DFT results

At the r2SCAN+U level, La8Mo7O24 (space group P-1) shows a volume per atom of 14 A^3/atom.
At the DFT (r2SCAN) level, V₁₇S₃₂ (space group P1) shows a volume per atom of 18 A^3/atom.
At the DFT (r2SCAN) level, FePt₄ (space group I4/m) shows a volume per atom of 15 A^3/atom.
At the hybrid DFT (HSE06) level, anatase hafnium dioxide shows a volume per atom of 14 A^3/atom. Measurements on HfO2 (P21/c) find a volume of 11.53 Å³/atom (diffraction).
According to r2SCAN+rVV10, IrSbP (space group Pbca) has a volume per atom of 18 A^3/atom.
According to r2SCAN+rVV10, SrCa2F6 (space group P-3m1) has a volume per atom of 14 A^3/atom.
At the DFT (r2SCAN) level, TiCoB₃ (space group Cmcm) shows a volume per atom of 8 A^3/atom.
According to DFT (r2SCAN), Ca2YTh3Sb6 (space group P-31m) has a volume per atom of 33 A^3/atom.